Computed values

formula, symmetry, functional, atomic volume [Å3/atom], observed
YAuSn, #186, GGA-PBE, 23.9, volume 22.87 Å³/atom (diffraction)
Ga2AsP, P3m1, HSE, 21.7, -
SrSnS3, #62, r²SCAN, 23.0, -
BiPt2Te3, #164, r²SCAN+rVV10, 25.4, -
RbPbF3 (rubidium lead fluoride), #173, r²SCAN, 28.0, -
LaI2 (lanthanum diiodide), #139, r²SCAN+rVV10, 36.1, volume 35.81 Å³/atom (diffraction)
hcp Sr, P63/mmc, r²SCAN, 57.1, Sr (Fm-3m): volume 56.32 Å³/atom (diffraction)
BaAg2SiTe4, #121, HSE, 32.4, -
LiZrHTeO6, #1, r²SCAN+rVV10, 10.7, -
La2MnRuO6, #14, r²SCAN+U, 12.8, -
CaCo3O6, #174, r²SCAN+U, 9.3, -
Li2GeO3, P21/c, GGA-PBEsol, 11.1, Li2GeO3 (Cmc21): volume 10.66 Å³/atom (diffraction)
Li5Mg2B3N6, #156, r²SCAN, 10.5, -
KErTe2, #166, r²SCAN, 35.0, volume 34.06 Å³/atom (diffraction)
Mn3PtN, #123, r²SCAN, 13.0, Mn3PtN (Pm-3m): volume 12.53 Å³/atom (diffraction)
PbHfF6, #166, HSE, 14.8, -